## cubic ZnCr₂Se₄ (space group Fd-3m)
DFT-PBE results
ΔHf: -0.59 eV/atom

## tetragonal dicobalt boride (Co₂B) (space group I4/mcm)
PET-OMat (a learned potential that was trained on PBE), at its own relaxed structure and not DFT's results
volume per atom: 8.7 Å³/atom
lab value: volume = 8.85 Å³/atom (diffraction)